First-principles data

| crystal | symmetry | functional | computed band gap [eV] | experiment |
|---|---|---|---|---|
| B20 CoGe | P213 | r²SCAN | 0.00 | band gap 0 eV (metallic, no gap) |
| ScInGa2N4 | Pc | HSE06 | 3.19 | - |